Computed values

HSE06+D3(BJ) predicts that a sheet of Hf4ZrS4Se6 [Cm] (1 layer) has a computed smallest direct gap of 1.470 eV. HSEsol+SOC gives the (001) surface of ScBiO3 [P21/c] (11.3 Å film) a computed smallest direct gap of 3.921 eV. HSE06 predicts that yttrium hafnium oxide (Y2HfO5) [Cmcm, orthorhombic] has a computed smallest direct gap of 5.960 eV. HSE12+SOC gives the (100) surface of calcium cadmium antimonide (Ca2CdSb2) [Cmc21, orthorhombic] (t_film = 9.2 Å) a computed smallest direct gap of 1.155 eV. HSE06 predicts that the (11-20) surface of lead cadmium tin telluride (Pb2CdSnTe4) [R3m, rhombohedral] (t_film = 11.2 Å) has a computed smallest direct gap of 1.092 eV. HSE06 gives the (100) surface of Ga4AlN3P2 [C2] (3.8 Å film) a computed smallest direct gap of 0.543 eV. HISS gives a (001)-oriented slab of calcium magnesium sulfide (CaMgS2) (approximately 8 Å thick, indexed in the ordered unit cell, with Cd on the outermost Mg sites) a computed smallest direct gap of 3.887 eV. HSE06+D3 gives a 2D sheet of gallium telluride (Ga2Te5) [Cmc21, orthorhombic] (thickness 1 layer) a computed smallest direct gap of 1.658 eV. Measurements on Ga2Te5 (I4/m) find a smallest direct gap of 1.36 eV (film, optical absorption corrected for scattering). HISS predicts that Ag2HgSiSe4 [I-42m] has a computed smallest direct gap of 1.373 eV. HISS+SOC gives the (010) surface of Ga3Al2As3Sb2 [Cm] (8.3 Å film) a computed smallest direct gap of 1.853 eV. HSE06 gives barium bismuth oxide (Ba5Bi2O2) [C2/m, monoclinic] a computed smallest direct gap of 1.460 eV. TASK predicts that the (11-20) surface of potassium lanthanum sulfide (KLaS2) [R-3m, rhombohedral] (t_film = 10.6 Å) has a computed smallest direct gap of 3.455 eV. HSEsol predicts that the (110) surface of calcium tin sulfide (CaSn2S3) [I4/mmm, tetragonal] (t_film = 8.6 Å) has a computed smallest direct gap of 1.138 eV. HSE06 gives the (100) surface of Cs2GeI4 [I4/mmm, tetragonal] (t_film = 5.8 Å) a computed smallest direct gap of 2.243 eV. HSE12s predicts that Sr2TiO3F2 [P4/nmm] has a computed smallest direct gap of 5.142 eV and a reciprocal of the direction-averaged inverse hole effective mass of 1.368 m0. mBEEF predicts that a 2D sheet of hafnium selenide (HfSe3) [P21/m, monoclinic] (3-layer) has a computed smallest direct gap of 1.023 eV. HSE06 predicts that the (100) surface of barium strontium tungsten oxide (BaSrW2O8) [I-4m2, tetragonal] (t_film = 11.8 Å) has a computed smallest direct gap of 6.195 eV. HSEsol predicts that a (010) film of FrLi2As (about 14 Å thick (on the ordered crystal's own axes), with Ag for the outermost Li) has a computed smallest direct gap of 0.986 eV. HSE06 predicts that a 2D sheet of GeBiGaTe4 [C2/m, monoclinic] (2-layer) has a computed smallest direct gap of 0.616 eV. HSE06 predicts that Zn2Cd3S3Te2 [I-4m2, tetragonal] has a computed smallest direct gap of 1.485 eV. PBEsol predicts that the (010) surface of FeSbSe [P21/c, monoclinic] (t_film = 6.0 Å) (remark: doubtful: the gap is so narrow that the bands may be crossed or inverted) has a computed smallest direct gap of 0.176 eV. HISS+SOC gives a 2D sheet of RhSbSe4 [C2/m, monoclinic] (2-layer) a computed smallest direct gap of 1.724 eV. HISS predicts that a 2D sheet of Mo2SSe2Te [Cm, monoclinic] (thickness 1 layer) has a computed smallest direct gap of 1.971 eV and a reciprocal of the direction-averaged inverse hole effective mass of 0.582 m0. HSE06 gives the (100) surface of bismuth vanadium oxide (BiVO4) [C2, monoclinic] (t_film = 12.6 Å) a computed smallest direct gap of 4.355 eV. HSE12s predicts that the (100) surface of indium gallium aluminum antimonide (In2Ga2AlSb5) [I-4m2, tetragonal] (t_film = 8.9 Å) has a computed smallest direct gap of 1.155 eV. HSE06 predicts that the (100) surface of BiPO4 [Cmcm, orthorhombic] (t_film = 3.5 Å) has a computed smallest direct gap of 4.803 eV. rev-vdW-DF2 predicts that the (001) surface of NaCl-type AgF (t_film = 9.8 Å) (remark: doubtful: the gap is so narrow that the bands may be crossed or inverted) has a computed smallest direct gap of 0.639 eV. In experiments on bulk AgF (Fm-3m), the smallest direct gap is 4.63 eV (single crystal, direct transition at zone centre). HISS gives the (100) surface of Zn5S4Te [I-4] (4.3 Å film) a computed smallest direct gap of 3.319 eV. HSE06 gives AlVO4 [Cmcm] a computed smallest direct gap of 4.834 eV. HSE12 gives HfZr3S8 [R-3m] a computed smallest direct gap of 2.007 eV. HSE06 gives the (010) surface of Ag4SiSe4 [Cm] (17.6 Å film) a computed smallest direct gap of 1.083 eV. r2SCAN predicts that the (010) surface of barium iodide (BaI4) [P-1, triclinic] (t_film = 15.7 Å) has a computed smallest direct gap of 1.788 eV.